Calculated properties

At the DFT (PBE) level, Nb2TaHf3C6 (P-3m1) shows an electronic density of states near the Fermi level (within about 0.4 eV) of 0.296 states/eV per atom.
At the PBE+D3(BJ) level, the Sn_Hf defect (site 1 of 3) in Hf3SSe5 (P3m1) (1 out of 12) shows a cell length a of 3.719 Å, a c of 18.00 Å, a doped-site bond distance d_avg, averaged over the 6 nearest neighbours of 2.670 Å and a volume change per atom of 0.478 %.
At the optB88-vdW level, the (100) surface of TiNiGe2 (Pmn21) (3.9 Å film) shows a WF of 4.5 eV.
According to DFT (r2SCAN), the (010) surface of Pb4SnS5 (Immm) (8.7 Å film) has a conduction band minimum below the vacuum level of 3.4 eV.
According to DFT (PBEsol), a (100) slab of Pt3Se4Te2 (C2/m) (film thickness 6.7 Å) has a WF of 5.4 eV.
At the DFT (r2SCAN) level, GaInO3 (R3c) shows a cell volume per atom of 11 A^3/atom. In the lab, GaInO3 (P63/mmc) shows a volume of 11.42 Å³/atom (diffraction).
At the MS2 level, the neutral Vac_Cu defect in InCuSSe (Pmm2) (32-atom cell, chemical potentials of the pure elements) (remark: doubtful: it includes the strain energy of another functional's geometry) shows a formation energy of 0.3 eV.
At the r2SCAN+rVV10 level, a sheet of NbMoS4 (Cm) (2 layers) shows a WF of 6.2 eV.
At the DFT (PBE) level, a (100) slab of NiPdGe2 (Pmn2_1) (film thickness 3.5 Å) shows a WF of 4.8 eV.
At the DFT (PBEsol) level, a neutral Ti-on-Nb antisite in TiNb (Cmmm) (32-atom cell) shows an electronic density of states near the Fermi level (within about 0.4 eV) of 1.715 states/eV per atom.
According to DFT (PBEsol), N substituting for O (next to 2 Zr) in Pb2ZrTiO6 (Amm2) (16.7% N) has a total magnetization of the cell of 0.927 μB and a maximum spin magnetic moment on a single atom of 0.556 μB.
At the DFT (PBEsol) level, the neutral Vac_Hg defect in HgMgS2 (R3m) (28-atom supercell) (remark: doubtful: the moment doesn't fit the electron count, so bands are partly filled on this k-mesh) shows a theoretical maximum bandgap in the neighbourhood of the Fermi energy of 1.013 eV and a theoretical energy gap between occupied and unoccupied states of 0.000 eV.
At the DFT (r2SCAN) level, Mg2Ca2LiB3N6 (Fmmm) shows a ρ_calc of 2.646 g/cm^3, a mean nearest-neighbour distance of 1.697 Å, a cell length a of 6.856 Å, a lattice parameter b of 9.090 Å, a c of 10.16 Å and an average bond length from Ca to its 6 closest atoms of 2.574 Å.
According to DFT (r2SCAN), a (0001) slab of hexagonal Lu2O3 (film thickness 5.8 Å) (remark: doubtful: it includes the strain energy of another functional's geometry) has a surface energy of 1.0 J m-2.
According to DFT (PBE), Zr2Hf2N3 (R3m) has an electronic density of states near the Fermi level (within about 0.2 eV) of 0.653 states/eV per atom.
At the DFT (PBEsol) level, a slab model of the (11-20) surface of Ga2NAs (film thickness ~7 Å, plane indexed on the ordered lattice) shows a cell length a of 6.027 Å, a lattice parameter b of 6.184 Å, a mean nearest-neighbour distance of 2.031 Å and a distance between the outermost atomic planes of 6.645 Å.